Calculated properties

Compound  Symmetry  System  Method  Remark  Result  lab value
O7Si2SnZn  C2, No. 5  boron atom occupying a silicon lattice site, 1 in 6  GGA-PBEsol  -  net spin magnetisation per cell 1 Bohr magnetons; maximum site-projected spin moment 0.315 Bohr magnetons  -
M'-O4TaY  -  -  SevenNet-l3i5 (machine-learned potential)  -  cell volume per atom 12.7 Å3/atom  volume 12.22 Å³/atom (diffraction)
epsilon-Fe2N-type CW2  -  neutral hydrogen interstitial, 27-atom cell, W-rich  PET-MAD-S 1.6 (machine-learned potential)  -  energy of formation 0.51 eV  -
GeSSe3Sn  P3m1, No. 156  -  PBE+D3(BJ)  -  a 3.681 Å; c 11.85 Å  -
Na2LiF3  P-3m1  neutral F vacancy (next to 3 Li and 3 Na), 24-atom cell, from the pure elements  GGA-PBE  -  energy of formation 6.75 eV  -
zinc-blende GaN(110) surface  -  11.1 Å film  GGA-PBE  doubtful: it includes the strain energy of another functional's geometry  surface energy 1.82 J m-2  -
CdHg2Se3  P3m1  (11-20) surface, 6.5 Å film  HSE  -  calculated band gap 1.72 eV  -
beta-InSe  P6_3/mmc, No. 194  zinc atom occupying an indium lattice site, 1 in 16  PBE+D3(BJ)  -  substitution energy E_sub 0.61 eV  -
BN  Fmm2, No. 42  neutral nitrogen vacancy, 24-atom cell, B-rich  PET-OMat-S (machine-learned potential)  doubtful: it includes the strain energy of another functional's geometry  energy of formation 4.56 eV  -
MgO4SnZn  Imma, No. 74  -  rigid-ion Morse (force field)  -  transverse acoustic velocity v_T in polycrystalline form 2.956 km s⁻¹; Debye temperature Θ_D from the average sound velocity 439.7 K  -
rock-salt CZr  -  -  GGA-PBE  -  density of states within about 0.4 eV of the Fermi energy 0.164 states/eV per atom; directionally averaged bare plasma frequency 3.126 eV; ρ_0λ averaged over transport directions 31.92 10⁻¹⁶ Ω m²  -
NbS4Sn  P3m1, No. 156  neutral tin interstitial, 24-atom cell, from the pure elements  PBE+D3(BJ)  -  energy of formation 0.40 eV  -
WCrS2Se2  P3m1  neutral S vacancy (next to 3 W), 24-atom cell, from the pure elements  PET-OMat-S+D3(BJ) (machine-learned potential)  -  energy of formation 3.66 eV  -
C2WZr(11-20) surface  P-6m2, No. 187  6.2 Å film  r²SCAN+SOC  -  density of states within about 0.2 eV of the Fermi energy 0.524 states/eV per atom  -
AlB2N2P  Imm2, No. 44  -  GGA-PBEsol  -  cell volume per atom 9.0 Å3/atom  -
GaInSSe  P6_3mc, No. 186  freestanding sheet, 2 layers  RPBE+D3  -  calculated band gap 1.30 eV  -